Task: estimate the DFT-PBEsol result for Fe₂Sn (space group P3̄m1) (remark: without LO-TO splitting).
Answer: highest phonon wavenumber at q = 0 (without LO–TO splitting) 237 cm^-1

Task: estimate the DFT (r2SCAN) result for Ru₁₁Si₅ (space group Pm3̄m).
Answer: D_calc 9.918 g/cm^3, mean distance to the closest neighbouring atom 2.513 Å, a 5.941 Å and ⟨dNN⟩ (Ru site, 8-fold coordination) 2.585 Å

Task: estimate the TM result for Ag₃Fe (space group Pm3̄m) (remark: not the ground state).
Answer: calculated energy band gap 0.00 eV

Q: What does DFT-PBEsol give for Li7NbO6 (space group R3) (+2% biaxial strain in the (11-20) plane) (remark: doubtful)?
A: The conduction-band effective mass is 2.60 m_0.

Q: What does DFT (r2SCAN) give for CeP₄Rh₄Y₃ (space group C2)?
A: The a is 5.593 Å, the unit-cell parameter b is 14.30 Å, the lattice parameter c is 5.593 Å, the D_calc is 6.996 g/cm^3, the mean distance to the closest neighbouring atom is 2.554 Å and the angle between the a and c axes of the conventional cell is 90.22 deg.

Q: What does rVV10 give for NbReS₃Se (space group P3m1)?
A: The elastic tensor component C13 is 25.54 GPa, the elastic tensor component C33 is 54.99 GPa, the elastic tensor component C44 is 17.14 GPa, the maximum spin magnetic moment on a single atom is 0.507 μB and the Poisson's ratio νH in the Hill approximation is 0.383.

Q: What does PET-OMAD-S (machine-learned potential) give for ReSTe (space group F4̄3m) (under uniaxial strain of +1.5% in the [110] direction)?
A: The ΔE vs. the undeformed cell is 1.666 meV atom⁻¹ and the σ_uniaxial (tensile > 0) is 1.693 GPa.

Task: estimate the DD-r2SCANH+SOC result for ordered RhI₂.₅Br₀.₅ (space group Cm).
Answer: calculated energy band gap 1.78 eV

Task: estimate the LAK result for NiPdPt₂Si₄ (space group Pm).
Answer: electronic density of states near the Fermi level (within about 0.2 eV) 0.254 states/eV per atom

Task: estimate the MACE-MPA-0 (machine-learned potential) result for CuIn₂LiSe₄ (space group I4̄2m).
Answer: bulk modulus B0 39 GPa

Task: estimate the DFT (r2SCAN) result for Mg2Zn3Te2O3 (space group P1).
Answer: average volume per atom 17.4 Å3/atom

Experiment gives W (Im-3m) a volume of 15.85 Å³/atom (298 K, diffraction).
Task: estimate the DFT (r2SCAN) result for W (space group Fd3̄m).
Answer: average volume per atom 16.6 Å3/atom

Q: What does DFT (r2SCAN) give for F₆WY (space group Fm3̄m) ((001) plane strained biaxially by +0.5%)?
A: The calculated energy band gap is 0.00 eV.

Q: What does DFT (r2SCAN) give for BiInPd₂Zr₂ (space group I4̄2d) (remark: doubtful)?
A: The conduction-band effective mass is 0.57 m_0.

Q: What does DFT (r2SCAN) give for HfO₈Si₃ (space group C2/m)?
A: The formation energy from the elements is -3.03 eV per atom.

Q: What does DFT-PBEsol give for LuSnZn (space group P6₃/mmc)?
A: The formation energy from the elements is -0.48 eV per atom.

Task: estimate the DFT (r2SCAN) result for Ag₈In₂Sb (space group C2/m) (remark: doubtful: it includes the strain energy of another functional's geometry).
Answer: formation energy from the elements 0.09 eV per atom

Q: What does PET-OMat-S (machine-learned potential) give for CoGaRuV (space group P4mm)?
A: The formation energy from the elements is -0.31 eV per atom.

Task: estimate the DFT (LDA) result for face-centered cubic Ar (under 2 GPa pressure).
Answer: average volume per atom 25.5 Å3/atom

Experiment gives unstrained O5Ta2 (phase not stated) a band gap of 4.2 eV (300 K).
Q: What does vdW-DF3-opt1 give for O₅Ta₂ (space group Cmmm) (shear strain of +3.6% between the [001] and [100] directions)?
A: The calculated energy band gap is 2.18 eV.

Task: estimate the DFT (r2SCAN) result for CCu₃S₄ (space group I4̄2m) (under uniaxial strain of +0.5% in the [001] direction).
Answer: mean lateral strain ε_lat -0.190 %

In the lab, BiFeO3 (perovskite, R3c) at ambient pressure shows an ordered moment of 3.7 μB (for Fe, neutron diffraction).
Q: What does DFT (r2SCAN) give for beta-BiFeO₃ (under 2 GPa pressure) (remark: not the ground state)?
A: The maximum spin magnetic moment on a single atom is 4.140 μB.

Task: estimate the HSE12s result for Ag7Cu (space group P4/mmm) (+2% biaxial strain in the (110) plane).
Answer: calculated energy band gap 0.00 eV

Q: What does DFT (r2SCAN) give for Mg2ScWO6 (space group R3) (R3 order with 75% unlike pairs)?
A: The electronic density of states near the Fermi level (within about 0.4 eV) is 0.558 states/eV per atom and the configurational energy relative to the ordered R3 structure containing 100% unlike pairs is 7.631 meV atom⁻¹.